{"compound": "Ti₄NiZn intermetallic", "space_group": "P4/mmm, no. 123", "method": "DFT (LDA)", "remark": "doubtful: it includes the strain energy of another functional's geometry", "formation enthalpy [eV per atom]": -0.24}
{"compound": "silver fluoride AgF", "space_group": "P6₃/mmc, no. 194", "system": "biaxially strained by +2.4% in the (0001) plane", "method": "DFT (r2SCAN)", "strain energy per atom [meV atom⁻¹]": 1.989, "average in-plane stress (σ_xx + σ_yy)/2 (tensile > 0) [GPa]": 0.884}
{"compound": "hexagonal close-packed Ru", "method": "DFT (PBEsol)", "average volume per atom [Å3/atom]": 13.3, "observed": "volume 13.55 Å³/atom (diffraction)"}
{"compound": "MgAg₂SiSe₄", "space_group": "I4̄2m, no. 121", "method": "DFT (r2SCAN)", "formation enthalpy [eV per atom]": -0.60}
{"compound": "Hf4VS6Se4", "space_group": "P3m1", "system": "on the lattice of Hf4ZrS6Se4", "method": "rVV10", "electronic density of states near the Fermi level (within about 0.4 eV) [states/eV per atom]": 0.237, "spin polarization ratio near the Fermi energy [%]": 70.32, "maximum site-projected spin moment [Bohr magnetons]": 1.300}
{"compound": "ZrTi3N2", "space_group": "Imma", "system": "at 2 GPa", "method": "DFT (r2SCAN)", "electronic density of states near the Fermi level (within about 0.4 eV) [states/eV per atom]": 0.482}
{"compound": "ordered Si₁.₅Ge₁.₅N₄", "space_group": "R3̄m, no. 166", "method": "MACE-MPA-0 (machine-learned potential)", "G_VRH [GPa]": 205.7, "VRH Young's modulus [GPa]": 483.0, "elastic constant C11 [GPa]": 571.1, "elastic constant C12 [GPa]": 118.5, "elastic constant C13 [GPa]": 67.39, "elastic constant C33 [GPa]": 574.8}
{"compound": "CsNa₂Bi intermetallic", "space_group": "R3̄m, no. 166", "method": "PET-MAD-S 1.6 (machine-learned potential)", "remark": "without LO-TO splitting", "top zone-centre optical mode [cm-1]": 165}